AM05 gives LaMgNi2Ga2 in P-3m1 a volume of 17.6 Å^3/atom.

DFT (PBEsol) predicts that tetragonal Sc₂Te in I4/mmm (remark: without LO-TO splitting) has a top zone-centre optical mode of 289 1/cm.

r²SCAN+rVV10 gives monoclinic ZrPtS₃Se in Cm (remark: doubtful) a hole conductivity effective mass (directional harmonic mean) of 0.493 m_0.

MACE-MPA-0 (machine-learned potential) gives MoRh2 in Cmcm a volume of 14.5 Å^3/atom.

HISS predicts that Pb2SnSSe2 in P-3m1 (+2% biaxial strain in the (10-10) plane, other dimensions held) has a calculated minimum direct band gap of 0.656 eV, a total energy per atom referenced to zero strain of 8.730 meV per atom and a mean in-plane normal stress in the tension-positive convention of 2.430 GPa.

DFT (LDA) predicts that tetragonal GaAs in P4₂/mnm has a volume of 23.6 Å^3/atom. Measurements on GaAs (F-43m) find a volume of 22.59 Å³/atom (diffraction).

DFT (PBEsol) predicts that trigonal La₂Rh in P-3m1 has an electronic density of states near the Fermi level (within about 0.2 eV) of 1.112 states/eV per atom, an average v_F of 3.489 10⁵ m/s, a G_VRH of 12.46 GPa, an isotropic Young's modulus in the Voigt–Reuss–Hill (VRH) scheme of 31.91 GPa, a single-crystal elastic constant C11 of 52.47 GPa and a single-crystal elastic constant C12 of 15.04 GPa.

DFT (PBEsol) predicts that trigonal MgZn₂S₂Se in P3m1 (+1% isotropic strain within the (0001) plane) has an ε_zz (z normal to the (0001) plane) of -0.711 %.

hybrid DFT (HSE06) gives tetragonal CsKH₂I₄ in I422 (under 1 GPa) a lowest zone-center optical phonon frequency (negative if imaginary) of 18.77 1/cm.

DFT (PBEsol) predicts that rhombohedral PbHgZn₂S₄ in R3m (remark: doubtful) has a ⟨ε_∞⟩ of 7.993 and a directionally averaged long-wavelength refractive index of 2.827.

HSE06+BSE predicts that rhombohedral Na₂TaBiO₆ in R3 (-1.6% isotropic strain within the (0001) plane) has a lowest direct exciton binding energy of 0.403 eV and a n at 589 nm including e–h interaction of 2.430.

BEEF-vdW predicts that tetragonal InGa₆P₇ in I-4m2 has a hole conductivity effective mass (directional harmonic mean) of 0.210 m_0.